First-principles data

crystal	symmetry	case	method	remark	result	observed
TiAuIn	F-43m	-	TASK	-	theoretical E$_{g}$^dir 1.186 eV	-
LiLaNCl	R3m	-	DFT-HSE06	doubtful: it includes the strain energy of another functional's geometry	enthalpy of formation -1.61 eV per atom	-
Ni5Ag	P4/mmm	-	optB88-vdW	-	theoretical bandgap energy 0.00 eV	-
Al$_{3}$InN$_{2}$As$_{2}$	No. 156	[1$\bar{1}$00]–[11$\bar{2}$0] shear strain: +3.6%	revTPSS	-	density of states N(E) averaged over approximately E$_{F}$ ± 0.2 eV 0.069 states/eV per atom	-
InCuAg$_{2}$	No. 139	-	DFT-r2SCAN	-	average volume per atom 16.9 Å3/atom	-
low cristobalite (SiO$_{2}$)	-	(001) biaxial strain, ε$_{∥}$ = +1%, ε$_{⊥}$ = 0	DFT-r2SCAN	-	strain-induced change in total energy 0.169 meV per atom; avg. in-plane stress (+ = tension) 0.603 GPa	-
Zn2SnSiSbAs3	P1	-	DFT-PBEsol	doubtful: the gap is so narrow that the bands may be inverted	electron band mass 0.03 m_e	-
AgCu2Ga	P4/mmm	-	DFT-HSE06	doubtful: it relaxed to a cell whose proportions differ from the given one's by over 8%	bulk modulus 108 GPa	-
V$_{2}$O	No. 164	-	DFT-HSE06	without LO-TO splitting	maximum zone-center phonon frequency (no LO-TO splitting) 504 cm-1	-
wolframite-type MoMgO$_{4}$	-	under 6 GPa	DFT-HSE06	-	average volume per atom 10.4 Å3/atom	MoMgO4 (C2/m) at ambient pressure: volume = 13.23 Å³/atom (293 K, diffraction)
Sr2Ni2SiGe5	Amm2	-	DFT (LDA)	doubtful: it includes the strain energy of another functional's geometry	enthalpy of formation -0.54 eV per atom	-
Cu$_{4}$Ca$_{4}$Sb$_{3}$As	No. 107	-	DFT-r2SCAN	-	average volume per atom 22.1 Å3/atom	-
GaAl$_{3}$Rb$_{4}$Si$_{2}$Ge$_{2}$	No. 44	-	PET-MAD-S 1.6 (machine-learned potential)	-	enthalpy of formation -0.15 eV per atom	-
Sn$_{4}$Ge$_{3}$Pb$_{3}$	No. 160	-	DFT-r2SCAN	-	average volume per atom 33.3 Å3/atom	-
HgPt$_{4}$Cd$_{3}$	No. 139	-	DFT-r2SCAN	-	frequency of the lowest Γ-point optical mode (negative values denote imaginary frequencies) 66.11 cm-1	-
Bi$_{4}$PbSnCd$_{2}$	No. 82	-	PET-OMAD-S (machine-learned potential)	-	enthalpy of formation 0.15 eV per atom	-